DFT results

orthorhombic CsRbAl2BrCl5 [Imm2] by r2SCAN (remark: doubtful: it includes the strain energy of another functional's geometry) => formation energy -1.66 eV/atom
orthorhombic P2S5 [Fdd2] by LAK (remark: doubtful) => hole mass (harmonic mean over directions) 1.508 m_e
Hg6S2SeTe3 [Cm], +2% biaxial strain in the (001) plane by Stillinger-Weber (force field) => energy relative to the unstrained cell 4.805 meV/atom, mean in-plane stress, positive in tension 1.290 GPa
monoclinic Hf3ZrS6Se2 [Pm], (001)-plane biaxial strain: +4.5%, cell clamped out of plane by LDA => theoretical smallest direct gap 0.648 eV
rhombohedral ZrRuN2 [R-3m] by PBE => volume 10.7 Å³/atom
PbSbAsO6 [P312], +2.4% biaxial strain in the (0001) plane, other dimensions held by r2SCAN => theoretical band gap 2.05 eV
HfSnS4 [P3m1] by r2SCAN+D3(BJ) => theoretical smallest direct gap 2.139 eV
orthorhombic TiTaNbRu3 [Amm2], biaxial ε∥ = -1.2%, (010) plane by PET-OMAD-S (machine-learned potential) => energy relative to the unstrained cell 4.533 meV/atom, mean in-plane stress, positive in tension -4.143 GPa
rhombohedral GeSb2Se4 [R-3m], biaxial ε∥ = -0.75%, (0001) plane by PBE (remark: doubtful) => density of states within about 0.2 eV of the Fermi level 0.357 states/eV per atom
tetragonal Hf3Zr3TiN7 [I4mm], (100)-plane biaxial strain: -3.6%, cell clamped out of plane by PBE => density of states within about 0.4 eV of the Fermi level 0.318 states/eV per atom, energy relative to the unstrained cell 65.31 meV/atom, mean in-plane stress, positive in tension -26.95 GPa
rhombohedral Ni2Cu3Al2 [R3m] by EAM (force field) (remark: doubtful: it relaxed to a cell whose proportions differ from the given one's by over 8%) => lowest optical phonon at the zone centre (negative if imaginary) 31.57 cm⁻¹
monoclinic Fe3NiB4 [Pm] by PET-OMat-S (machine-learned potential) => bulk modulus 258 GPa
orthorhombic Ti4CN3 [Cmmm], biaxial ε∥ = -1%, (100) plane by SevenNet-l3i5 (machine-learned potential) => energy relative to the unstrained cell 3.311 meV/atom, mean in-plane stress, positive in tension -5.502 GPa
orthorhombic TiPdSi2 [Pmc21], (001)-plane biaxial strain: +3%, cell clamped out of plane by PBEsol => energy relative to the unstrained cell 27.18 meV/atom, mean in-plane stress, positive in tension 9.495 GPa
rhombohedral PbSnS2 [R-3m], in the unit cell of PbSnSe2 by PBE0 => theoretical band gap 1.39 eV; vs lab value: unstrained PbSnS2 (Pnma): optical gap 1.05 eV
cubic CsAlO2 [Fd-3m] by PET-OMat-S (machine-learned potential) => volume 17.3 Å³/atom; vs lab value: volume 16.60 Å³/atom (diffraction)
monoclinic SnBr4 [P21/c] by rev-vdW-DF2 => volume 35.9 Å³/atom; vs lab value: volume 38.96 Å³/atom (diffraction)
delta-TiN by PBE => elastic constant C44 163.8 GPa, Poisson's ratio (Hill average) 0.227, longitudinal speed of sound in a polycrystal 9.883 km/s, transverse speed of sound in a polycrystal 5.875 km/s, elastic Debye temperature 911.0 K; vs lab value: C44 163 GPa (cubic), Poisson's ratio 0.19 (cubic), longitudinal speed of sound 9.4 km/s (Brillouin scattering), transverse speed of sound 5.72 km/s (Brillouin scattering), Debye temperature 636 K (B1, calorimetric, computed per mole of metal atoms, not per mole of all atoms, low-temperature specific heat)
BiSbSTe2, two-dimensional crystal by revPBE => theoretical smallest direct gap 1.123 eV
SnGeRhVTe6, two-dimensional crystal, both in-plane lattice constants changed by +1.2% by r2SCAN => largest spin moment on one atom 1.891 μB
triclinic TaNbV2O8 [P-1], FM by PBE => density of states within about 0.4 eV of the Fermi level 0.393 states/eV per atom, spin polarisation near the Fermi level 88.62 %, largest spin moment on one atom 1.739 μB
ferroelectric LiTaO3 [R3c], biaxial ε∥ = +1.2%, (0001) plane by PBEsol => energy relative to the unstrained cell 2.115 meV/atom, mean in-plane stress, positive in tension 2.654 GPa
tetragonal ordered HgSe0.5Te0.5 [P-4m2] by Stillinger-Weber (force field) => elastic constant C44 19.79 GPa, Poisson's ratio (Hill average) 0.345, longitudinal speed of sound in a polycrystal 2.881 km/s, transverse speed of sound in a polycrystal 1.403 km/s, elastic Debye temperature 149.6 K
SnSSe, two-dimensional crystal, both in-plane lattice constants changed by -0.8% by PBEsol (remark: doubtful) => electron affinity 5.35 eV
trigonal ordered HfS0.5Se1.5 [P3m1] by PET-OMat-S+D3(BJ) (machine-learned potential) => shear modulus (Hill average) 27.94 GPa, Young's modulus (Hill average) 67.94 GPa, elastic constant C11 124.3 GPa, elastic constant C12 28.43 GPa, elastic constant C13 11.51 GPa, elastic constant C33 49.00 GPa
monoclinic ordered WS1.75Te0.25 [Cm], ε = +1.6% along [100], all other strain components zero by GFN1-xTB (tight binding) => hole mass (harmonic mean over directions) 0.649 m_e, energy relative to the unstrained cell 2.669 meV/atom, uniaxial stress, positive in tension 2.994 GPa
Suzuki-type Na6MnCl8, uniaxial strain ε = -3% along [110] by PBEsol => volume 22.8 Å³/atom; vs lab value: unstrained Na6MnCl8 (Fm-3m): volume 23.59 Å³/atom (diffraction)
trigonal CaMg2Sb2 [P-3m1], uniaxial strain ε = +1% along [11-20] by GW (G0W0 from LDA) => theoretical smallest direct gap 1.866 eV
orthorhombic In2B4Sb3P3 [Amm2] by PBE+D3(BJ) => theoretical band gap 0.00 eV
hexagonal PbGe3 [P-6m2] by PBEsol => density of states within about 0.2 eV of the Fermi level 0.163 states/eV per atom
orthorhombic W3TaGeSi7 [Imm2] by r2SCAN => theoretical band gap 0.00 eV
rhombohedral Cd2AsCl [R-3m] by PET-OMat-S (machine-learned potential) => elastic constant C11 62.16 GPa, elastic constant C12 38.00 GPa, elastic constant C13 30.35 GPa, elastic constant C33 49.03 GPa, elastic constant C44 4.29 GPa